Q: What does DFT (LDA) give for ScSiGeNbO8 (space group I-4m2)?
A: The B0 is 230 GPa.

Q: What does hybrid DFT (HSE06) give for zinc blende CdSe?
A: The computed E_gap is 1.23 eV.
Experiment gives it a band gap of 1.67 eV (zincblende).

Task: estimate the DFT-PBE result for ordered Mg0.5Zn0.5O (space group P3m1, no. 156) (+1% biaxial strain in the (0001) plane, other dimensions held).
Answer: hole conductivity effective mass (directional harmonic mean) 0.836 m0, energy difference ΔE with respect to the unstrained lattice 2.105 meV atom⁻¹ and mean biaxial stress (tension positive) 2.787 GPa

Task: estimate the PET-OMat-S (machine-learned potential) result for In2Sc5N7 (space group I4/mmm, no. 139) (+1.5% uniaxial strain along [001]).
Answer: energy difference ΔE with respect to the unstrained lattice 1.828 meV atom⁻¹ and stress along the uniaxial loading direction (positive for tension) 3.253 GPa

Q: What does DFT-PBEsol give for perovskite TiFeO3 (space group Pnma) (remark: not the ground state)?
A: The volume is 9.8 Å^3/atom.
As measured, TiFeO3 (R-3) has a volume of 10.53 Å³/atom (diffraction).

Q: What does DFT-PBEsol give for AlGa2PAs2 (space group P3m1, no. 156)?
A: The lowest ω_opt(Γ) (< 0 if imaginary) is 56.78 1/cm.

Q: What does GFN1-xTB (tight binding) give for ordered Si0.5Ge0.5 (space group Cm, no. 8)?
A: The Voigt–Reuss–Hill shear modulus is 40.26 GPa and the Young's modulus (Voigt–Reuss–Hill average) is 103.0 GPa.

Task: estimate the hybrid DFT (HSE06) result for Ge2ZrTiO6 (space group R3m, no. 160) (+1.2% uniaxial strain along [0001]).
Answer: computed E_gap 3.54 eV

Q: What does DFT (r2SCAN) give for Ca3NiTaO7 (space group I4mm)?
A: The magnetic moment per atom is 0.08 μB/atom.

Q: What does DFT-PBEsol give for Li2NiAlO4 (space group C2/m) (+3% biaxial strain in the (001) plane, other dimensions held)?
A: The magnetic moment per atom is 0.12 μB/atom.

Task: estimate the DFT-PBE result for MAX-phase Cr2CGe.
Answer: magnetic moment per atom 0.09 μB/atom

Q: What does DFT-PBEsol give for Li3Pd (space group Pm-3m, no. 221)?
A: The computed E_gap is 0.00 eV.

Task: estimate the GFN1-xTB (tight binding) result for Si8C7Ge (space group P3m1, no. 156) (at 4 GPa).
Answer: N(E) within ~0.4 eV of EF 0.136 states/eV per atom

Q: What does DFT (LDA) give for InAl5Sb6 (space group P31m, no. 157) (-1% biaxial strain in the (0001) plane)?
A: The computed minimum direct band gap is 0.974 eV.

Task: estimate the DFT-PBE result for a 2D sheet of ordered W0.5Mo0.5Se2.
Answer: hole conductivity effective mass (directional harmonic mean) 0.517 m0

Task: estimate the DFT-PBEsol result for Fe2CoPd2Ni3 (space group C2/m) (+1.6% biaxial strain in the (010) plane).
Answer: volume 12.1 Å^3/atom